Simulation summary

According to GGA-PBE, wolframite-type MnMoO4 has an enthalpy of formation of -1.84 eV atom⁻¹. When MnMoO4 (C2/m) is measured, the formation enthalpy is -284.8 kcal/mol (298 K, solution calorimetry).

At the rev-vdW-DF2 level, Bi2Ge3O9 [#176] shows an enthalpy of formation of -1.60 eV atom⁻¹.

At the r2SCAN+D4 level, 2H-SnS2 [#164] shows an average volume per atom of 23.3 Å^3/atom.

According to SCAN, BaAl4Se7 [#7] has an enthalpy of formation of -1.27 eV atom⁻¹.

At the HSE06+D3 level, LaIn3 [#221] shows a Debye characteristic temperature of 244 K. In experiments on LaIn3 (Pm-3m), the Debye temperature is 170 K (AuCu3 type, calorimetric, specific heat).

According to vdW-DF-cx, BaZnF4 [Cmc21] has an average volume per atom of 14.8 Å^3/atom. In the lab, it shows a volume of 14.79 Å³/atom (10 K, diffraction).

According to an optimally tuned hybrid with spin-orbit coupling, LaOBr [#129] (on the r2SCAN structure) has a calculated lowest direct bandgap of 6.47 eV. Experimentally, LaOBr (P4/nmm) has a band gap of 5.35 eV (powder, diffuse reflectance).

According to GGA-PBE, Ruddlesden–Popper Sr3Ti2O7 [#139] has an average volume per atom of 13.2 Å^3/atom. Experiment gives it a volume of 12.92 Å³/atom (diffraction).